Calculations on AuPtBa2As2 (P-6m2, no. 187) with DFT-r2SCAN yield a density of states within about 0.2 eV of the Fermi level of 0.294 states/eV per atom.
With PET-MAD-S 1.6 (machine-learned potential), we obtain for ordered InP0.4As0.6 (Imm2, no. 44) a volume of 27.3 Å³ per atom.
With DFT-PBE, we obtain for AlYO3 (R32, no. 155) (+1.2% uniaxial strain along [1-100]) (remark: doubtful) a hole mass (harmonic mean over directions) of 1.700 m_e.
With DFT (LDA), we obtain for GaAuS2 (P3m1, no. 156) a density of states within about 0.2 eV of the Fermi level of 0.153 states/eV per atom and a mean Fermi velocity of 2.481 10⁵ m/s.
With DFT-PBE, we obtain for MoWCr2N4 (P3m1, no. 156) (P3m1 order with 14% unlike pairs) a volume of 9.2 Å³ per atom.
With MACE-MPA-0 (machine-learned potential), we obtain for Co6RuPtC2 (P4/mmm) a shear modulus (Hill average) of 107.2 GPa, a Young's modulus (Hill average) of 279.2 GPa, an elastic constant C11 of 436.7 GPa, an elastic constant C12 of 136.3 GPa, an elastic constant C13 of 136.3 GPa and an elastic constant C33 of 430.8 GPa.
Calculations on an ultrathin sheet of WSTe with HSE06+D3(BJ) yield a theoretical smallest direct gap of 1.836 eV.
With TPSS, we obtain for Pd a density of states within about 0.2 eV of the Fermi level of 2.119 states/eV per atom and a mean Fermi velocity of 2.908 10⁵ m/s.
With rigid-ion Morse (force field), we obtain for MgZnO2 (C2/m) (+2% uniaxial strain along [001], other dimensions held) an energy relative to the unstrained cell of 3.597 meV/atom and a uniaxial stress, positive in tension of 6.077 GPa.
Measurements on unstrained InTlS2 (monoclinic layered, C2/c) find a smallest direct gap of 2.28 eV (300 K, optical measurements). Calculations on InTlS2-II (+6.75% shear strain between [0001] and [11-20]) with HSE06@PBE yield a theoretical smallest direct gap of 1.617 eV.
Calculations on Cr3SiO8 (Pmmm, no. 47) (+2.4% uniaxial strain along [001]) with DFT-PBE yield a density of states within about 0.4 eV of the Fermi level of 0.331 states/eV per atom, a spin polarisation near the Fermi level of 99.39 %, a largest spin moment on one atom of 1.784 μB, an energy relative to the unstrained cell of 6.836 meV/atom and a uniaxial stress, positive in tension of 9.665 GPa.
With PBE+U, we obtain for Ba3TiV2O9 (P-3m1) a formation energy of -3.09 eV per atom.